With r²SCAN, we obtain for ScInN2 in Pmma an atomic volume of 12.0 Å^3/atom.
With rVV10, we obtain for S4Se2Sn2Ti in C2/m an atomic volume of 23.5 Å^3/atom.
Calculations on InAu2Bi in Cm with SevenNet-l3i5 (machine-learned potential) yield an atomic volume of 25.1 Å^3/atom.
Calculations on Pb6SSeTe4 in Cm with GFN1-xTB (tight binding) yield an atomic volume of 28.1 Å^3/atom.
Calculations on Ta2Te3 in P2_1/m with rVV10 yield an atomic volume of 27.2 Å^3/atom. Measurements on Ta2Te3 (C2/m) find a volume of 25.83 Å³/atom (diffraction).
With GGA-PBEsol, we obtain for MoNb2V in F-43m an atomic volume of 15.7 Å^3/atom.
Calculations on InGa3Al4N2P6 in Cm with MACE-MPA-0 (machine-learned potential) yield an atomic volume of 19.1 Å^3/atom.
Calculations on CuO2Rb5Te in P4/mmm with GGA-PBEsol yield an atomic volume of 32.0 Å^3/atom.
Calculations on Al5As4Ga2InSb4 in P1 with GGA-PBEsol yield an atomic volume of 27.0 Å^3/atom.
With rev-vdW-DF2, we obtain for BrH8IN2 in P4mm an atomic volume of 12.4 Å^3/atom.
With GGA-PBEsol, we obtain for CFe3 in Pnma an atomic volume of 9.0 Å^3/atom. Experiment gives it a volume of 9.69 Å³/atom (260 K, diffraction).
Calculations on Hf3ZrZn2In5 in Pm with PET-OMat-S (machine-learned potential) yield an atomic volume of 20.9 Å^3/atom.